* calcium sulphate (CaSO4) in F-43m, no. 216, +2% axial strain in the [111] direction: r2SCAN volume 25.5 Å^3/atom; vs measured: unstrained CaSO4 (Cmcm): volume = 12.73 Å³/atom (diffraction)
* PdTe2 in P-3m1, +1.6% biaxial strain in the (0001) plane: MACE-MPA-0 (machine-learned potential) volume 25.8 Å^3/atom; vs measured: unstrained PdTe2 (P-3m1): volume = 23.90 Å³/atom (113 K, diffraction)
* LaNiSi in I4_1md, no. 109, under biaxial strain of -3% in the (001) plane: PBEsol volume 19.2 Å^3/atom
* h-TiAl2, -1.2% axial strain in the [100] direction: MEAM (force field) volume 16.4 Å^3/atom; vs measured: unstrained TiAl2 (Cmmm): volume = 16.09 Å³/atom (diffraction)
* ordered Cd0.75Zn0.25S in P3m1, no. 156, under biaxial strain of +2.4% in the (0001) plane: PBE volume 25.5 Å^3/atom
* MgCoO2 in Pmc2_1, no. 26: rigid-ion Morse (force field) volume 12.0 Å^3/atom
* beta-titanium: PBEsol volume 16.4 Å^3/atom; vs measured: volume = 17.68 Å³/atom (298 K, diffraction)
* hafnium disulphide (HfS2) in Fd-3m, no. 227, under biaxial strain of -2% in the (111) plane: PBE volume 22.5 Å^3/atom
* In6GaSb in P-6m2, no. 187: PET-OMAD-S (machine-learned potential) volume 25.2 Å^3/atom
* Sc2Fe3NiSi4 in Pma2: PBE volume 13.2 Å^3/atom
* HgZn2Sn in F-43m, no. 216: RPBE volume 21.5 Å^3/atom
* YScGaN3 in P3m1, no. 156, under biaxial strain of -2.4% in the (0001) plane: SevenNet-l3i5 (machine-learned potential) volume 11.7 Å^3/atom